Calculated properties

Crystal	Symmetry	Case	Method	Remark	Result	expt.
Mn2Co3Ni3	P4mm, no. 99	-	DFT-PBEsol	-	density of states within about 0.2 eV of the Fermi energy 1.389 states/eV per atom; spin polarisation near the Fermi level 2.26 %; largest local spin magnetic moment μ_spin 2.829 Bohr magnetons	-
Ti3IrSi4	Pm, no. 6	biaxially strained by +1.6% in the (001) plane	DFT-PBEsol	-	density of states within about 0.2 eV of the Fermi energy 0.551 states/eV per atom; E_strained − E_unstrained 5.278 meV atom⁻¹; mean in-plane stress (negative in compression) 3.871 GPa	-
Pb2HfRuO6	P4/mmm	at 5 GPa	DFT-PBEsol	-	density of states within about 0.2 eV of the Fermi energy 0.366 states/eV per atom; spin polarisation near the Fermi level 5.15 %; largest local spin magnetic moment μ_spin 0.839 Bohr magnetons	-
Cr2FeRuN	P4/mmm, no. 123	under biaxial strain of +2% in the (110) plane, other dimensions fixed	r²SCAN+rVV10	-	density of states within about 0.2 eV of the Fermi energy 1.180 states/eV per atom	-
titanium monosilicide	Cmmm, no. 65	-2% uniaxial deformation along [001]	DFT-PBE	-	density of states within about 0.2 eV of the Fermi energy 0.588 states/eV per atom; mean carrier speed at the Fermi energy 4.596 10⁵ m/s	-
bcc tungsten	-	biaxially strained by +1.5% in the (110) plane	DFT-PBE	-	density of states within about 0.2 eV of the Fermi energy 0.454 states/eV per atom; mean carrier speed at the Fermi energy 7.834 10⁵ m/s; E_strained − E_unstrained 10.27 meV atom⁻¹; mean in-plane stress (negative in compression) 7.308 GPa	-
TaWAs4	Cmmm, no. 65	-	DFT-PBE	-	density of states within about 0.2 eV of the Fermi energy 0.491 states/eV per atom	-
Ni	Fm-3m	-	DFT-PBE	-	density of states within about 0.2 eV of the Fermi energy 1.595 states/eV per atom; mean carrier speed at the Fermi energy 2.953 10⁵ m/s; spin polarisation near the Fermi level -79.00 %; largest local spin magnetic moment μ_spin 0.681 Bohr magnetons	ordered moment 0.6 μB (for Ni, reduced to saturation at 0 K)
AgMnSi	F-43m	-	DFT-PBE	-	density of states within about 0.2 eV of the Fermi energy 0.243 states/eV per atom; mean carrier speed at the Fermi energy 8.691 10⁵ m/s; spin polarisation near the Fermi level 65.42 %; second-order elastic constant C11 85.91 GPa; second-order elastic constant C12 90.65 GPa; second-order elastic constant C44 23.65 GPa	-
MoSiC2	P3m1, no. 156	biaxially strained by -1.5% in the (0001) plane	DFT-PBEsol	-	density of states within about 0.2 eV of the Fermi energy 0.413 states/eV per atom	-
AgNi2Al	F-43m	at 3 GPa	DFT (LDA)	-	density of states within about 0.2 eV of the Fermi energy 0.548 states/eV per atom; mean carrier speed at the Fermi energy 5.856 10⁵ m/s	-
monoclinic barium bismuthate	C2/m, no. 12	biaxially strained by +1.5% in the (001) plane	DFT-PBEsol	-	density of states within about 0.2 eV of the Fermi energy 0.041 states/eV per atom; E_strained − E_unstrained 3.544 meV atom⁻¹; mean in-plane stress (negative in compression) 2.477 GPa	-
LuNiC2	Amm2	-	DFT-r2SCAN	-	density of states within about 0.2 eV of the Fermi energy 0.237 states/eV per atom; mean carrier speed at the Fermi energy 4.376 10⁵ m/s	-
tellurium	Pmc2_1, no. 26	-	r²SCAN+rVV10	-	density of states within about 0.2 eV of the Fermi energy 0.492 states/eV per atom; mean carrier speed at the Fermi energy 11.79 10⁵ m/s	-
Ag4PdAuSn2	Pm, no. 6	same cell size and shape as Ag4PdNiSn2	PW91	-	density of states within about 0.2 eV of the Fermi energy 0.295 states/eV per atom	-
Cu3AsSe4	I-42m	+2% biaxial strain in the (001) plane	DFT (LDA)	-	density of states within about 0.2 eV of the Fermi energy 0.328 states/eV per atom; E_strained − E_unstrained 3.767 meV atom⁻¹; mean in-plane stress (negative in compression) 1.471 GPa	-
Al4As3	R-3m, no. 166	same cell size and shape as Sn4As3	DFT (LDA)	doubtful	density of states within about 0.2 eV of the Fermi energy 0.408 states/eV per atom	-
Ni3Ag3Sn2	Pm, no. 6	biaxially strained by +3.6% in the (001) plane	DFT-PBEsol	-	density of states within about 0.2 eV of the Fermi energy 0.478 states/eV per atom	-
ScMn2Sb2	P-3m1, no. 164	biaxially strained by -2.4% in the (0001) plane	PW91	-	density of states within about 0.2 eV of the Fermi energy 0.936 states/eV per atom; largest local spin magnetic moment μ_spin 3.206 Bohr magnetons	-
Zr7Nb2	P-6m2, no. 187	-	DFT-r2SCAN	-	density of states within about 0.2 eV of the Fermi energy 1.110 states/eV per atom	-
CaGaN	P4/nmm, no. 129	under biaxial strain of +1.6% in the (001) plane, other dimensions fixed	DFT-PBEsol	-	density of states within about 0.2 eV of the Fermi energy 0.147 states/eV per atom; E_strained − E_unstrained 4.270 meV atom⁻¹; mean in-plane stress (negative in compression) 2.774 GPa	-
PdNiB2	Pmn2_1, no. 31	same cell size and shape as FeNiB2	DFT-PBEsol	-	density of states within about 0.2 eV of the Fermi energy 0.333 states/eV per atom	-
Ni2In-type Mg2Sn	P63/mmc	-	revTPSS	doubtful	density of states within about 0.2 eV of the Fermi energy 0.347 states/eV per atom	-
AuBe	P213	-	DFT-PBE	-	density of states within about 0.2 eV of the Fermi energy 0.236 states/eV per atom	-
L10 iron platinum	P4/mmm, no. 123	external pressure of 1.5 GPa	DFT-PBEsol	-	density of states within about 0.2 eV of the Fermi energy 0.635 states/eV per atom; mean carrier speed at the Fermi energy 5.096 10⁵ m/s; spin polarisation near the Fermi level -33.82 %; largest local spin magnetic moment μ_spin 2.874 Bohr magnetons	FePt (P4/mmm): ordered moment 2.8 μB (for Fe, by neutron diffraction, on a bulk sample)
tetracobalt nitride	P-43m, no. 215	-	DFT-PBE	doubtful	density of states within about 0.2 eV of the Fermi energy 1.174 states/eV per atom	-
Ta3NbC4	Pmmm, no. 47	-	revTPSS	-	density of states within about 0.2 eV of the Fermi energy 0.313 states/eV per atom	-
WTaS2Se2	P-6m2	+3.38% shear strain between [11-20] and [0001]	LDA (VWN)	-	density of states within about 0.2 eV of the Fermi energy 0.459 states/eV per atom	-
Na2CoNiO4	P-3m1, no. 164	-	DFT-PBE	-	density of states within about 0.2 eV of the Fermi energy 0.382 states/eV per atom; spin polarisation near the Fermi level 77.60 %; largest local spin magnetic moment μ_spin 0.773 Bohr magnetons	-
FeBNP	P-6m2, no. 187	-	rev-vdW-DF2	not the ground state	density of states within about 0.2 eV of the Fermi energy 0.518 states/eV per atom; mean carrier speed at the Fermi energy 3.449 10⁵ m/s; spin polarisation near the Fermi level 20.73 %; largest local spin magnetic moment μ_spin 1.175 Bohr magnetons	-
ZrMoN2	P-3m1, no. 164	biaxially strained by -3% in the (0001) plane	DFT-PBEsol	-	density of states within about 0.2 eV of the Fermi energy 0.275 states/eV per atom	-
TlGaSeTe	P4mm	-	DFT-PBEsol	-	density of states within about 0.2 eV of the Fermi energy 0.410 states/eV per atom; mean carrier speed at the Fermi energy 6.477 10⁵ m/s	-